First-principles data

HSE06@PBE run on tetragonal BaCaSn₂O₆ (space group P4/mmm) finished: calculated smallest direct gap = 3.780 eV
GFN1-xTB (tight binding) run on zinc-blende SiGe (space group F-43m), -1% biaxial strain in the (001) plane (remark: without LO-TO splitting) finished: top optical phonon = 340 cm⁻¹ [expt.: Si0.5Ge0.5 (diamond-type random alloy, Fd-3m): highest zone-centre phonon = 490 cm⁻¹ (film, 300 K, Raman scattering)]
HSE06 run on PbTiO3 (space group R3m) finished: calculated band gap = 3.27 eV
PBE+D3(BJ) run on hexagonal MoVS₄ (space group P-6m2), (0001)-plane biaxial strain: +1%, cell clamped out of plane finished: density of states within about 0.2 eV of the Fermi level = 0.293 states/eV per atom, spin polarisation near the Fermi level = -44.68 %, largest spin moment on one atom = 0.708 μB
GGA-PBE run on tetragonal HfZrO₄ (space group P-4m2), +0.8% (001) biaxial strain finished: volume = 11.5 Å³ per atom
AM05 run on trigonal Ti₃Mo₂Cu₅ (space group P3m1) finished: density of states within about 0.2 eV of the Fermi level = 0.987 states/eV per atom
GGA-PBE run on rhombohedral ScGaMgO₄ (space group R3m), +1.5% (10-10) biaxial strain finished: lattice constant c = 25.71 Å, density = 4.084 g/cm³, mean distance to the nearest neighbour = 1.996 Å, shortest distance from O to its first shell of neighbours = 1.921 Å, longest distance from O to its first shell of neighbours = 2.197 Å, strain normal to the (10-10) plane = -1.372 %
WC run on alpha-W finished: density of states within about 0.2 eV of the Fermi level = 0.456 states/eV per atom, mean Fermi velocity = 8.052 10⁵ m/s, shear modulus (Hill average) = 154.9 GPa, Young's modulus (Hill average) = 400.3 GPa, elastic constant C11 = 542.3 GPa, elastic constant C12 = 211.3 GPa [expt.: shear modulus = 150 GPa (approximate), Young's modulus = 400 GPa (bcc), C11 = 523 GPa (cubic, single crystal, 298 K, adiabatic), C12 = 198 GPa (bcc)]
GFN1-xTB (tight binding) run on monoclinic Pb₃Se₂Te (space group C2/c), -2.4% (100) biaxial strain finished: volume = 26.9 Å³ per atom
GGA-PBEsol run on GaAl3As4 (space group Amm2), -3% uniaxial strain along [100] finished: longest distance from Ga to its first shell of neighbours = 2.453 Å, mean transverse strain = 0.742 %
AM05 run on monoclinic InGaSTe (space group Pm), +0.8% (001) biaxial strain finished: volume = 30.0 Å³ per atom
LDA run on rhombohedral ScSbSe₂Te (space group R3m) (remark: doubtful: it includes the strain energy of another functional's geometry) finished: energy of formation = -0.81 eV per atom
GGA-PBE run on orthorhombic Ru₃IrO₈ (space group Cmmm), (010)-plane biaxial strain: +2%, cell clamped out of plane finished: density of states within about 0.4 eV of the Fermi level = 0.611 states/eV per atom, energy relative to the unstrained cell = 17.09 meV/atom, mean in-plane stress, positive in tension = 12.60 GPa
r²SCAN run on Ge₂SSe, two-dimensional crystal, biaxially strained in plane by +1% (remark: doubtful: it relaxed to a cell whose proportions differ from the given one's by over 8%; without LO-TO splitting) finished: top optical phonon = 344 cm⁻¹
WC run on FeB-type TiSi (space group Pnma) finished: density of states within about 0.2 eV of the Fermi level = 0.288 states/eV per atom
GGA-PBE run on monoclinic RbLaHfZrO₆ (space group Cm), +3% [010]/[001] shear strain (remark: doubtful) finished: mean electron mass = 0.79 electron masses
r²SCAN run on hawleyite (CdS) finished: energy of formation = -0.80 eV per atom [expt.: formation enthalpy = -147.6 kJ/mol (powder, 298 K, oxide melt drop solution calorimetry)]
GGA-PBE run on hexagonal Zr₂As₂S (space group P6₃/mmc) finished: volume = 24.6 Å³ per atom
LDA run on MnP-type PtGe (space group Pnma), +1% (001) biaxial strain finished: density of states within about 0.2 eV of the Fermi level = 0.253 states/eV per atom
SevenNet-l3i5 (machine-learned potential) run on rhombohedral HgZnSeTe (space group R3m) finished: shear modulus (Hill average) = 13.34 GPa, Young's modulus (Hill average) = 35.85 GPa, elastic constant C11 = 56.14 GPa, elastic constant C12 = 27.40 GPa, elastic constant C13 = 26.57 GPa, elastic constant C33 = 73.69 GPa
GFN1-xTB (tight binding) run on Ge9Si (space group I-4m2) finished: lowest optical phonon at the zone centre (negative if imaginary) = 50.05 cm⁻¹
PBE0@PBE run on LaYAl2O6 (space group R32) finished: calculated band gap = 7.40 eV
PBEsol+D3(BJ) run on 2H-SnS2 (space group P-3m1) finished: lowest optical phonon at the zone centre (negative if imaginary) = 211.7 cm⁻¹
PW91 run on Sc2InN3 (space group C2/m) finished: calculated smallest direct gap = 1.332 eV
SevenNet-0 (machine-learned potential) run on rhombohedral BaTiO₂ (space group R3m) finished: volume = 18.5 Å³ per atom
LDA run on RuCoPtSi6 (space group Imm2), +0.75% biaxial strain in the (100) plane finished: calculated band gap = 0.00 eV
GGA-PBEsol run on ZnO (space group F-43m), -1.5% biaxial strain in the (111) plane (remark: without LO-TO splitting) finished: top optical phonon = 404 cm⁻¹ [expt.: unstrained ZnO (P63mc): highest zone-centre phonon = 551.7 cm⁻¹ (single crystal, 10 K, inelastic neutron scattering)]
PET-OMat-S (machine-learned potential) run on La2ScNb (space group Pmm2) finished: bulk modulus = 46 GPa
PBE+U run on Ti4TeO3 (space group P-6m2) finished: volume = 12.9 Å³ per atom
GGA-PBEsol run on orthorhombic Pt₂GaSb (space group Pmn2₁), -1.2% (001) biaxial strain finished: lattice constant a = 3.778 Å, lattice constant b = 5.934 Å, lattice constant c = 6.255 Å, density = 13.77 g/cm³, mean distance to the nearest neighbour = 2.572 Å, shortest distance from Sb to its first shell of neighbours = 2.646 Å
Stillinger-Weber (force field) run on WSe₂, two-dimensional crystal, biaxially strained in plane by +1% finished: energy relative to the unstrained cell = 2.965 meV/atom, mean in-plane stress, positive in tension = 1.493 N/m
GGA-PBEsol run on tetragonal ScPO₄ (space group I-4) (remark: without LO-TO splitting) finished: top optical phonon = 1075 cm⁻¹